Simulation summary

* monoclinic Ca₅Pd₂ (C2/c, #15): DFT-LDA (remark: doubtful: it includes the strain energy of another functional's geometry) formation enthalpy -0.5 eV atom⁻¹
* Ba3Ag5, (110) film, about 9 Å thick: AM05 density of states N(E) averaged over approximately EF ± 0.2 eV 0.496 states/eV per atom
* Hf2Zr2Ti3N7 (R3m): r²SCAN+SOC (remark: doubtful: it includes the strain energy of another functional's geometry) formation enthalpy -1.9 eV atom⁻¹
* monoclinic Bi₃GaO₆(001) surface (P2₁/c, #14), thickness t = 4.1 Å: HSE (remark: doubtful: the cell's symmetry or starting geometry may have kept it from a lower structure) computed Eg^dir 2.772 eV
* tetragonal RuPt₂ (I4/mmm, #139), neutral Ru-on-Pt antisite defect (Ru_Pt), Ru-rich limit, 27-atom supercell: HSE (remark: doubtful: it includes the strain energy of another functional's geometry) E_f 0.0 eV
* Mo2Sn2Se5S3 (Pm): HSE (remark: doubtful: it includes the strain energy of another functional's geometry) enthalpy of mixing ΔH_mix from the Pmmn end members MoSnS₄ and MoSnSe₄ -7.254 meV/atom
* hexagonal Sr₂Ag₃In₆(101̄0) surface (P6̄2m, #189), thickness t = 21.9 Å: GGA-PBEsol γ_surf 0.7 J m-2
* Nb2WS6 (C2/m), sheet, 2 layers: HSE06+D3(BJ) (remark: doubtful) density of states N(E) averaged over approximately EF ± 0.2 eV 0.221 states/eV per atom
* rhombohedral Sc₄Pd₂CuIn (R3̄m, #166): r²SCAN density of states N(E) averaged over approximately EF ± 0.2 eV 0.584 states/eV per atom
* trigonal Ta₂C(101̄0) surface (P3̄1m, #162), thickness t = 12.4 Å: r²SCAN mean distance to the closest neighbouring atom 2.136 Å, z_max − z_min of the slab's atomic positions 10.71 Å, shortest nearest-neighbor distance 2.066 Å
* tetragonal V₅Mo₃ (P4/mmm, #123), Nb atom occupying a Mo lattice site (Nb_Mo) (site 2 of 2), site fraction 1/12: r²SCAN+D3(BJ) substitution energy E_sub 0.5 eV
* rhombohedral CoNi₂Al₂(0001) surface (R3̄m, #166), thickness t = 9.7 Å: GGA-PBEsol density of states N(E) averaged over approximately EF ± 0.2 eV 0.850 states/eV per atom, spin polarisation near the Fermi level 4.99 %, max. atomic spin moment ms 0.454 Bohr magnetons
* Rh2Pt (I4/mmm), (100) surface, 6.8 Å film: MACE-MPA-0 (machine-learned potential) γ_surf 2.2 J m-2
* Ge7SiC4 (P3m1): r²SCAN+SOC density of states N(E) averaged over approximately EF ± 0.4 eV 0.166 states/eV per atom
* cubic ZnO₂ (Pa3̄, #205), P atom occupying an O lattice site (P_O), site fraction 1/32: GGA-PBEsol total magnetic moment per cell 1 Bohr magnetons, max. atomic spin moment ms 0.100 Bohr magnetons
* monoclinic Mg₅NiO₆ (C2/m, #12), neutral vacant O site (Vac_O) (site 2 of 2), supercell of 36 atoms: GGA-PBEsol (remark: doubtful: the moment doesn't fit the electron count, so bands are partly filled on this k-mesh) total magnetic moment per cell 5.84 Bohr magnetons, max. atomic spin moment ms 1.505 Bohr magnetons
* orthorhombic GdPd₂Ge₂ (Fmmm, #69): GGA-PBEsol longitudinal wave velocity of the polycrystalline aggregate 4.297 km s⁻¹, transverse wave speed cT in a polycrystalline solid 2.044 km s⁻¹, Debye temperature from elastic constants 261.3 K
* Sc2AlP3 (C222): PET-OMAD-S (machine-learned potential) bulk modulus B0 73 GPa
* monoclinic Pd₃NiSi₄ (Pm, #6), Zn atom occupying a Si lattice site (Zn_Si) (site 2 of 4), site fraction 1/16: GGA-PBEsol substitution energy E_sub 0.1 eV
* CoCu5Sn6 (R-3): DFT-LDA density of states N(E) averaged over approximately EF ± 0.4 eV 0.468 states/eV per atom
* ScRhPtZn (F-43m), (110) surface, 6.6 Å film: vdW-DF2 WF 4.5 eV
* orthorhombic AgC₄N₃ (Ima2, #46), Ge atom occupying a N lattice site (Ge_N) (site 1 of 2), site fraction 1/12: r²SCAN+D3(BJ) substitution energy E_sub 3.0 eV
* rhombohedral V₁₁W₂ (R3̄m, #166), neutral vacant W site (Va_W), supercell of 52 atoms: HSE density of states N(E) averaged over approximately EF ± 0.4 eV 0.675 states/eV per atom
* orthorhombic TaNb₂Si₆(001) surface (C222, #21), thickness t = 6.6 Å: WC computed bandgap 0.0 eV
* Ti5Ge (Cmmm), (100) surface, 5.8 Å film: r²SCAN WF 3.9 eV
* tetragonal Pd₂Ge (I4/mmm, #139), Bi atom occupying a Ge lattice site (Bi_Ge), site fraction 1/8: r²SCAN+SOC (remark: doubtful: it includes the strain energy of another functional's geometry) substitution energy E_sub 1.6 eV
* trigonal K₂SrPbGe₂O₇ (P3, #143): GGA-PBEsol max. Γ phonon freq. (computed cell) 823.7 1/cm
* tetragonal Pb₂SSe (P4mm, #99): HSE computed largest gap near EF 0.697 eV, computed gap between the highest occupied and lowest unoccupied levels 0.697 eV; vs lab value: PbS0.5Se0.5 (alloy, Fm-3m): band gap = 0.33 eV (300 K)
* trigonal TaWSe₂Te₂ (P3m1, #156), S atom occupying a Se lattice site (S_Se) (site 2 of 4), site fraction 1/12: r²SCAN+rVV10 substitution energy E_sub -0.5 eV
* triclinic Ba₄Zn₄P₂BiSbO₂ (P1, #1): GGA-PBEsol (remark: doubtful: it relaxed to a cell whose proportions differ from the given one's by over 8%) me* 0.20 m0
* trigonal TlMnSbI₆ (P312, #149), neutral Li interstitial defect (Liᵢ), supercell of 27 atoms: SOGGA total magnetic moment per cell 14 Bohr magnetons, max. atomic spin moment ms 4.312 Bohr magnetons
* SnSi4C5 (Cm), N substituting for C (site 2 of 5), 1 in 15: GGA-PBEsol substitution energy E_sub -0.6 eV